First-principles data

| Formula | Symmetry | System | Theory | Volume per atom [Å3/atom] | measured |
|---|---|---|---|---|---|
| Hf6TaC7 | C2/m | - | PBE | 12.3 | - |
| HfTiO4 | I-4m2 | -0.8% biaxial strain in the (001) plane | MACE-MPA-0 (machine-learned potential) | 12.9 | - |
| Ti2CSi | R-3m, rhombohedral | -0.75% (10-10) biaxial strain | MACE-MPA-0 (machine-learned potential) | 13.0 | - |
| InCu7O4 | P2/m, monoclinic | +3% (100) biaxial strain | PBE | 14.8 | - |
| TiSi2N4 | I-42d, tetragonal | - | PBE | 10.7 | - |
| MgTiN2 | P63/mmc, hexagonal | - | SevenNet-l3i5 (machine-learned potential) | 10.1 | - |
| Zn3SSeTe | Imm2 | - | PBE | 24.2 | - |
| ScPb2TaO6 | Amm2, orthorhombic | -1% [001] uniaxial strain | PBEsol | 13.5 | - |
| Si5C3Ge2 | Imm2, orthorhombic | +2% [001] uniaxial strain | PBE | 13.8 | - |
| TaVO5 | P21/m, monoclinic | - | PET-MAD-S 1.6 (machine-learned potential) | 12.9 | TaVO5 (Pnma): volume = 16.19 Å³/atom (diffraction) |
| Pb5S3Se2 | R-3m, rhombohedral | +1.5% (0001) biaxial strain | PET-OMAD-S (machine-learned potential) | 27.1 | - |
| NaAuTe | P63/mmc, hexagonal | - | PET-OMat-S (machine-learned potential) | 27.9 | volume = 25.54 Å³/atom (diffraction) |
| Sr2FeBiO6 | P4/mmm, tetragonal | - | SevenNet-l3i5 (machine-learned potential) | 14.1 | - |
| Li6CdGa5 | P3m1, trigonal | - | PBEsol | 15.3 | - |
| cubic CaZrO3 | Pm-3m | - | PBEsol | 13.8 | volume = 12.99 Å³/atom (diffraction) |
| Ta5Nb | P2/m | +1% biaxial strain in the (001) plane | SevenNet-0 (machine-learned potential) | 18.3 | - |
| LaBiAl2O6 | R32, rhombohedral | - | PBE+D4 | 10.9 | - |
| antifluorite dimagnesium stannide | - | under 3 GPa pressure | PBEsol | 24.3 | Mg2Sn (Fm-3m) at ambient pressure: volume = 25.80 Å³/atom (diffraction) |
| LaLuO3 (lanthanum lutetium oxide) | C2/m, monoclinic | - | MACE-MPA-0+D3(BJ) (machine-learned potential) | 14.4 | - |
| TiTaW2Mo4 | R-3m, rhombohedral | +1% (0001) biaxial strain | EAM (force field) | 16.4 | - |
| InGa3Se4 | Cm, monoclinic | - | rev-vdW-DF2 | 26.2 | - |
| RuNbO4 | Cmmm, orthorhombic | - | PBEsol | 11.0 | - |
| Hg2PbP2 | P-4m2 | at 3 GPa | PBE | 23.0 | - |
| PrZn5 | P6/mmm, hexagonal | - | PBE | 18.1 | - |
| HfZrTa2W2 | Pmma, orthorhombic | - | PET-OMAD-S (machine-learned potential) | 18.8 | - |
| tetragonal CsAuI3 | - | +2.4% (100) biaxial strain | MACE-MPA-0+D3(BJ) (machine-learned potential) | 42.9 | unstrained CsAuI3 (I4/mmm): volume = 41.49 Å³/atom (297 K, diffraction) |
| Zr3Mo2N5 | R-3m, rhombohedral | -0.5% (0001) biaxial strain | PET-MAD-S 1.6 (machine-learned potential) | 11.2 | - |
| Al4P3As | Amm2, orthorhombic | - | PET-OMat-S (machine-learned potential) | 21.5 | - |
| ThCoGa4 | Cmcm | -4.5% uniaxial strain along [001] | AM05 | 16.9 | - |
| TaNbO5 | Pm, monoclinic | +2% (001) biaxial strain | PET-MAD-S 1.6 (machine-learned potential) | 14.2 | - |
| hcp copper | - | -2% (0001) biaxial strain | GFN1-xTB (tight binding) | 13.7 | unstrained Cu (Fm-3m): volume = 11.49 Å³/atom (180 K, diffraction) |
| SiC (carborundum) | R3m, rhombohedral | - | PBEsol | 10.5 | SiC (P3m1): volume = 10.34 Å³/atom (diffraction) |